First-principles data

## beta-ZrSi (Cmcm), biaxial ε_∥ = +3%, (010) plane
MACE-MPA-0 (machine-learned potential) results
cell volume per atom: 18 Å³/atom
measured: unstrained ZrSi (Cmcm): volume = 17.49 Å³/atom (diffraction)

## BaOs2O6 (P-31m)
DFT (PBEsol) results
cell volume per atom: 15 Å³/atom

## ordered Mg0.25Cd0.75Se (R3m)
PET-OMAD-S (machine-learned potential) results
cell volume per atom: 28 Å³/atom

## YPt2In (Fm-3m)
DFT (PBEsol) results
cell volume per atom: 19 Å³/atom